DFT results

With rMS-RPBEl, we obtain for tetragonal strontium stannate (-3.6% uniaxial strain along [110]) a strong-absorption edge at α = 10 × 10⁴ cm⁻¹ of 3.951 eV, a R at 589 nm of 12.27 %, a refractive index at a wavelength of 589 nm of 2.078, an imaginary part of the refractive index at 589 nm of 0.000, a refractive index at a wavelength of 193 nm of 2.421 and an imaginary part of the refractive index at 193 nm of 0.407.
Calculations on trigonal SiC (silicon carbide) in P3m1, #156 (+1.5% shear strain between [11-20] and [0001]) with SCAN0 yield a strong-absorption edge at α = 10 × 10⁴ cm⁻¹ of 6.564 eV, a R at 589 nm of 17.24 %, a refractive index at a wavelength of 589 nm of 2.420, an imaginary part of the refractive index at 589 nm of 0.000, a refractive index at a wavelength of 193 nm of 3.227 and an imaginary part of the refractive index at 193 nm of 0.120. Experimentally, unstrained SiC (hexagonal, P63mc) has a refractive index of 2.68 (single crystal, at 495.9 nm, 298 K).
With r²SCAN, we obtain for Yb4Sb2O in I4/mmm a strong-absorption edge at α = 10 × 10⁴ cm⁻¹ of 1.956 eV, a R at 589 nm of 31.57 %, a refractive index at a wavelength of 589 nm of 3.432, an imaginary part of the refractive index at 589 nm of 0.648, a refractive index at a wavelength of 193 nm of 1.437 and an imaginary part of the refractive index at 193 nm of 1.841.
With DD-RSH-CAM, we obtain for orthorhombic GaNbF$_{8}$ in Cmmm, #65 a strong-absorption edge at α = 10 × 10⁴ cm⁻¹ of 9.961 eV, a R at 589 nm of 3.550 %, a refractive index at a wavelength of 589 nm of 1.464, an imaginary part of the refractive index at 589 nm of 0.000, a refractive index at a wavelength of 193 nm of 1.534 and an imaginary part of the refractive index at 193 nm of 0.000.
With r²SCAN, we obtain for cubic Rb$_{2}$InBiBr$_{6}$ in Fm-3m, #225 a strong-absorption edge at α = 10 × 10⁴ cm⁻¹ of 1.680 eV, a R at 589 nm of 27.89 %, a refractive index at a wavelength of 589 nm of 2.677, an imaginary part of the refractive index at 589 nm of 1.153, a refractive index at a wavelength of 193 nm of 1.457 and an imaginary part of the refractive index at 193 nm of 0.517.
With HSE, we obtain for rhombohedral La$_{2}$PbHfO$_{6}$ in R3, #146 (on the lattice of La2PbTiO6) a strong-absorption edge at α = 10 × 10⁴ cm⁻¹ of 4.497 eV, a R at 589 nm of 12.63 %, a refractive index at a wavelength of 589 nm of 2.103, an imaginary part of the refractive index at 589 nm of 0.000, a refractive index at a wavelength of 193 nm of 2.585 and an imaginary part of the refractive index at 193 nm of 0.693.
Calculations on Na2LiSbSe4 in I-4 with HSE yield a strong-absorption edge at α = 10 × 10⁴ cm⁻¹ of 3.053 eV, a R at 589 nm of 16.96 %, a refractive index at a wavelength of 589 nm of 2.401, an imaginary part of the refractive index at 589 nm of 0.000, a refractive index at a wavelength of 193 nm of 1.927 and an imaginary part of the refractive index at 193 nm of 1.605.
With r²SCAN+D3(BJ), we obtain for PbFCl-type bismuth oxybromide (-4.5% biaxial strain in the (001) plane) a strong-absorption edge at α = 10 × 10⁴ cm⁻¹ of 4.115 eV, a R at 589 nm of 19.84 %, a refractive index at a wavelength of 589 nm of 2.606, an imaginary part of the refractive index at 589 nm of 0.000, a refractive index at a wavelength of 193 nm of 2.230 and an imaginary part of the refractive index at 193 nm of 2.156. Experiment gives BiOBr (layered BiOBr, P4/nmm) a refractive index of 2.2 (nanostructure, at 1550 nm, in the basal plane, spectral ellipsometry).